Y-Zn-Sn compound YZnSn (P6₃/mmc), biaxially strained by +1% in the (0001) plane; DFT-PBEsol; volume: 21.9 Å³ per atom
C₃F₆ (P1̄); r2SCAN+D4; volume: 12.3 Å³ per atom
C₁₄H₁₂N₂S₄ (P1̄); r2SCAN+D4; volume: 11.0 Å³ per atom
fergusonite GdNbO₄, +3% equibiaxial strain in (001), other strain components zero; PBEsol+U+SOC; largest spin moment on one atom: 6.810 μB; largest orbital moment on one atom, in size: 0.008 μB
C₁₆H₂₂Br₆F₂N₂Sn (P1̄); optB88-vdW (remark: doubtful: the cell isn't fully relaxed); volume: 12.3 Å³ per atom [measured: volume = 12.91 Å³/atom (296 K, diffraction)]
TiNbPd8 (P4/m), at 6 GPa; PET-MAD-S 1.6 (machine-learned potential); volume: 14.7 Å³ per atom
Pb₂SnZnS₄ (lead tin zinc sulfide) (P4/mmm); hybrid DFT (HSE06) (remark: doubtful: it includes the strain energy of another functional's geometry); energy of formation: -0.42 eV per atom
WAs₂ (tungsten arsenide) (Pa3̄); LAK; density of states within about 0.4 eV of the Fermi level: 1.223 states/eV per atom
CsTmO₂ (cesium thulium oxide) (R3̄m); DFT-PBEsol; volume: 17.5 Å³ per atom
Ba2MnO4 (I4/mmm); DFT (r2SCAN); lattice constant a: 3.924 Å; lattice constant c: 13.25 Å; density: 6.406 g/cm³; mean distance to the nearest neighbour: 2.165 Å
SnPb₅Se₃TeS₂ (Cm); DFT-PBEsol; energy of formation: -0.48 eV per atom
LuCuO2 (R-3m); DSH; calculated band gap: 4.65 eV